Formula	Space group	System	observed	Functional	Remark	Result
La2CuGaAl6	P4mm	-	-	r2SCAN	-	phonon-limited resistivity at 300 K 36.2 μΩ cm
Sc4Ba3O9	#166	-	-	LDA	-	hole mass (harmonic mean over directions) 1.138 m_e
kesterite-type CuLi2PS4	-	-	-	PET-OMAD-S+D3(BJ) (machine-learned potential)	-	volume 17.4 Å³/atom
CuAg2AsS4	#82	-	-	MACE-MPA-0 (machine-learned potential)	-	shear modulus (Hill average) 15.12 GPa; Young's modulus (Hill average) 41.37 GPa; elastic constant C11 67.41 GPa; elastic constant C12 49.67 GPa; elastic constant C13 45.10 GPa; elastic constant C33 59.46 GPa
Zr3S5Te	#156	P = 6 GPa	-	LDA	-	calculated band gap 0.00 eV
AuCuRhSc	#47	using the ScRhPtAu cell parameters	-	r2SCAN+SOC	-	density of states within about 0.2 eV of the Fermi level 0.188 states/eV per atom; mean Fermi velocity 5.578 10⁵ m/s
CsAgLi2Sn2S4	Cm	on the lattice of CsKLi2Sn2S4	-	PBE0	-	calculated band gap 2.70 eV
GaAlSSe2	Cc	-4.5% biaxial strain in the (001) plane, other dimensions held	-	r2SCAN+rVV10	-	calculated smallest direct gap 2.743 eV
pyroxene-type GaBiO3	-	+1.5% isotropic strain within the (010) plane	-	PBEsol	-	lowest optical phonon at the zone centre (negative if imaginary) 16.90 cm⁻¹; mean electronic relative permittivity 5.280; long-wavelength refractive index (mean over directions) 2.298
rhombohedral CuScO2	-	-	volume = 12.75 Å³/atom (diffraction)	PBEsol	-	volume 12.6 Å³/atom
AuCuBa2O4	#123	-3% isotropic strain within the (100) plane	-	PBEsol	-	lowest optical phonon at the zone centre (negative if imaginary) 37.29 cm⁻¹
PbTaP	#129	-	-	PBEsol	-	calculated band gap 0.00 eV
Hf3CdN4	#221	-	-	rSCAN	-	calculated band gap 0.00 eV
Ga3AgAs2Te2	#115	using the AgAl3As2Te2 cell parameters	-	r2SCAN	-	mean distance to the nearest neighbour 2.555 Å; mean distance from the Ga site to its 4 nearest neighbours 2.533 Å
C	Fd-3m	-2.4% biaxial strain in the (110) plane	unstrained C (Fd-3m): volume = 5.67 Å³/atom (323 K, diffraction)	PET-OMAD-S (machine-learned potential)	-	volume 5.4 Å³/atom
V3B4	#71	under uniaxial strain of -1% in the [100] direction	-	PET-OMat-S (machine-learned potential)	-	lowest optical phonon at the zone centre (negative if imaginary) 248.1 cm⁻¹
ordered AlP0.25As0.25Sb0.5	#25	-	-	PBEsol	doubtful	mean electron mass 0.32 m_e
cubic BaSnO3	Pm-3m	-	volume = 13.87 Å³/atom (diffraction)	r2SCAN	-	volume 14.1 Å³/atom
AgCrHf	#129	-	-	HSE06	without LO-TO splitting	top optical phonon 367 cm-1
ordered Mg0.5Zn0.5PbAs2	#82	under uniaxial strain of +2.4% in the [100] direction	-	PBEsol	-	calculated band gap 0.00 eV
CrS	#194	-	-	LDA	not the ground state; doubtful: it relaxed to a cell whose proportions differ from the given one's by over 8%	net moment 0.00 μB/atom
PtPd2MnO6	#65	-	-	vdW-DF2	-	net moment 0.36 μB/atom
BiPtTe	#31	under uniaxial strain of +0.8% in the [001] direction	-	PBEsol	-	volume 25.9 Å³/atom
ScMgNO	#123	under uniaxial strain of -1.2% in the [001] direction	-	LDA	-	volume 10.1 Å³/atom